{"compound": "Li2Te", "space_group": "Pnma", "method": "r2SCAN meta-GGA", "cell volume per atom [Å³/atom]": 21.5, "experiment": "Li2Te (Fm-3m): volume = 22.93 Å³/atom (diffraction)"}
{"compound": "MoPd2", "space_group": "Immm", "method": "r2SCAN meta-GGA", "ρ_calc [g/cm3]": 11.55, "energy above the lowest-energy combination of other phases [meV atom⁻¹]": -11, "cohesive energy Ec [eV per atom]": 4.69, "total density of states (TDOS) at EF [per eV per atom]": 0.67}
{"compound": "LiRhCl4", "space_group": "P2/c", "method": "r2SCAN meta-GGA", "cell volume per atom [Å³/atom]": 20.5}
{"compound": "VO", "space_group": "P6_3/mmc", "system": "double counting: following, kelvin: 600", "method": "PBEsol+DMFT at 600 K, paramagnetic", "gap in the paramagnetic DMFT spectral function [eV]": 1.3, "largest PM-state long-lived site magnetic moment along one axis calculated with DMFT [μB]": 2.8, "largest instantaneous local magnetic moment along one axis from DMFT [μB]": 2.89}
{"compound": "SrGa4As4", "space_group": "P-3m1", "method": "DFT (PBE)", "magnetic moment [μB/atom]": 0.00}
{"compound": "CsMnNbSe4", "space_group": "I-4", "method": "r2SCAN meta-GGA", "ρ_calc [g/cm3]": 4.17, "energy above the lowest-energy combination of other phases [meV atom⁻¹]": 28, "cohesive energy Ec [eV per atom]": 4.00}
{"compound": "Gd2Ir5Be2Sn", "space_group": "P4/mbm", "method": "r2SCAN meta-GGA", "magnetic moment [μB/atom]": 1.41}
{"compound": "Ca2Bi", "space_group": "I4/mmm", "method": "r2SCAN meta-GGA", "magnetic moment [μB/atom]": 0.00}
{"compound": "CaTi2O4", "space_group": "Cmcm", "method": "r2SCAN meta-GGA", "magnetic moment [μB/atom]": 0.00}
{"compound": "BeSiO3", "space_group": "C2/c", "method": "r2SCAN meta-GGA", "ρ_calc [g/cm3]": 2.84, "energy above the lowest-energy combination of other phases [meV atom⁻¹]": 67, "cohesive energy Ec [eV per atom]": 6.35}
{"compound": "La3NbSn2Sb3", "space_group": "P6_3/mcm", "method": "r2SCAN meta-GGA", "E_f [eV per atom]": -0.89}
{"compound": "antifluorite Be2C", "method": "HSE06+D3", "computed direct gap Eg^dir [eV]": 5.24, "ρ_calc [g/cm3]": 2.59, "experiment": "density = 2.4 g/cm³"}
{"compound": "MnS", "space_group": "P6_3/mmc", "method": "r2SCAN meta-GGA", "magnetic moment [μB/atom]": 0.00}
{"compound": "MgAu2Sn3Bi3", "space_group": "R3m", "method": "r2SCAN meta-GGA", "bulk modulus B0 [GPa]": 41}
{"compound": "UGeSe", "space_group": "I4/mmm", "method": "r2SCAN meta-GGA", "magnetic moment [μB/atom]": 0.00}
{"compound": "Fe5Co3", "space_group": "Im-3m", "method": "DFT (PBE)", "magnetic moment [μB/atom]": 2.31}